DFT results

According to HSE06, a neutral native Y interstitial in Y3Zr3TaN8 (R-3m) (simulation box of 60 atoms) (remark: doubtful) has an electronic DOS in a window of about ±0.4 eV centered on the Fermi energy of 0.122 states/eV per atom.
According to DD-RSH-CAM, Pb substituting for Ga (site 4 of 4) in Ga4SeS3 (P-6m2) (1 in 24) (remark: doubtful) has a theoretical largest eigenvalue gap in the neighborhood of the Fermi level of 0.978 eV.
According to BEEF-vdW, substitutional Co on the Zn site in chalcopyrite-type zinc silicon diphosphide (1 out of 8) has a theoretical occupied-unoccupied gap of 0.306 eV.
At the PBEsol level, the (11-20) facet of CePdP (P6_3/mmc) (8.3 Å thick film) shows an electronic DOS in a window of about ±0.2 eV centered on the Fermi energy of 2.731 states/eV per atom, a spin polarisation near the Fermi level of 81.61 % and a highest spin moment of any atom of 0.863 μB.
According to SevenNet-l3i5+D3(BJ) (machine-learned potential), tetragonal antiperovskite Li2HOCl has a B0 of 41 GPa.
According to r2SCAN+rVV10, alpha-quartz silicon dioxide (P3_221) has a theoretical largest eigenvalue gap in the neighborhood of the Fermi level of 6.499 eV and a theoretical occupied-unoccupied gap of 6.499 eV. In the lab, it shows an optical gap of 8.5 eV (the onset of absorption, not the exciton's peak, at 80 K, by optical absorption, on a single crystal).
According to r2SCAN+D3(BJ), the (001) facet of RbBeF3 (P2_12_12_1) (12.5 Å thick film) has a conduction band minimum below the vacuum level of 0.35 eV.
At the SOGGA level, the (100) facet of InSnBi (I4mm) (5.4 Å thick film) (remark: doubtful: it includes the strain energy of another functional's geometry) shows a γ_surf of 0.44 J m⁻².
At the r2SCAN+D3(BJ)-ATM level, Ca2AgIn5 (I4/mmm) shows an electronic DOS in a window of about ±0.4 eV centered on the Fermi energy of 0.432 states/eV per atom.
According to rVV10, Zr2SSe2Te (Cm) has a volume per atom of 27.1 Å3/atom.
According to PBEsol, a neutral Sc vacancy (next to 2 S and 2 Zn) in Sc4ZnS2 (Cmcm) (28-atom cell, from the pure elements) (remark: doubtful: it relaxed to a cell whose proportions differ from the given one's by over 8%) has a defect formation energy of 2.59 eV.
At the PBEsol level, Ag substituting for Al in AlN (Fm-3m) (1 in 27) shows a substitutional energy of 7.89 eV.
According to HSE06, Ag3NbSe2Te2 (Cmm2) has a theoretical largest eigenvalue gap in the neighborhood of the Fermi level of 1.732 eV and a theoretical occupied-unoccupied gap of 1.732 eV.
According to BEEF-vdW, YPd5Al2 (I4/mmm) has an electronic DOS in a window of about ±0.2 eV centered on the Fermi energy of 0.281 states/eV per atom.
At the r2SCAN level, substitutional S on the P site in AcZnPO (P4/nmm) (1 out of 8) (remark: doubtful) shows a substitutional energy of -0.38 eV.
At the HSE06 level, a neutral Sb interstitial in Ga5Al2As6Sb (R3m) (42-atom cell) (remark: doubtful) shows a total magnetic moment per cell of 0.000 μB and a highest spin moment of any atom of 0.000 μB.
According to PBEsol, substitutional Li on the Ru site in ruthenium dinitride (Pnnm) (1 out of 8) has an electronic DOS in a window of about ±0.4 eV centered on the Fermi energy of 0.438 states/eV per atom.
At the HSE06 level, the (010) facet of Ti6VRh5 (Cmmm) (12.9 Å thick film) shows a theoretical band gap Eg of 0.00 eV.
At the HSE06 level, In4GaPAs4 (Cm) shows a volume per atom of 26.7 Å3/atom.
According to r2SCAN, the (001) facet of TaRh2 (Cmcm) (7.8 Å thick film) has an electron work function of 4.64 eV.
At the HSE06 level, the (11-20) facet of In4N3As (P3m1) (5.5 Å thick film) shows a theoretical direct band gap of 1.124 eV.
According to HISS, a (010)-oriented film of MoRuNi (around 8 Å in thickness, indices relative to the ordered structure's axes) has an electronic DOS in a window of about ±0.2 eV centered on the Fermi energy of 0.587 states/eV per atom.
At the r2SCAN+rVV10 level, Ba3CaFe2O9 (P-3m1) shows a highest spin moment of any atom of 2.380 μB.
At the PBEsol level, CdZnGe2As4 (I-4) shows a ΔHf of -0.08 eV per atom.
According to LDA, the (010) facet of Cd3S2Te (Fdd2) (12.8 Å thick film) (remark: doubtful: it includes the strain energy of another functional's geometry) has a γ_surf of 0.39 J m⁻².
At the MS-PBEl level, the (100) facet of CaMgSb (I4/mmm) (8.8 Å thick film) shows an electron work function of 3.50 eV.
According to HSE06, a neutral Ag vacancy in LaAg2Al3 (P6/mmm) (36-atom cell) has an electronic DOS in a window of about ±0.4 eV centered on the Fermi energy of 0.267 states/eV per atom.
At the HSE06 level, Ba5Ta2Nb2O15 (P3m1) shows a theoretical band gap Eg of 4.24 eV.
At the r2SCAN level, the (100) facet of Rh2Pt (Pnma) (8.1 Å thick film) shows a mean distance to the closest neighbouring atom of 2.605 Å, a slab thickness between the outermost nuclei of 6.558 Å and a shortest interatomic distance of 2.561 Å.
According to r2SCAN, In3GaAl2N3AsP2 (P1) has a ΔHf of -0.29 eV per atom.
According to HSE06, Lu2Sc2CS3 (Cmmm) has an electronic DOS in a window of about ±0.4 eV centered on the Fermi energy of 0.233 states/eV per atom.
According to PBEsol, substitutional Y on the Ta site in γ′-TaCo3 (1 out of 8) has an electronic DOS in a window of about ±0.4 eV centered on the Fermi energy of 1.192 states/eV per atom.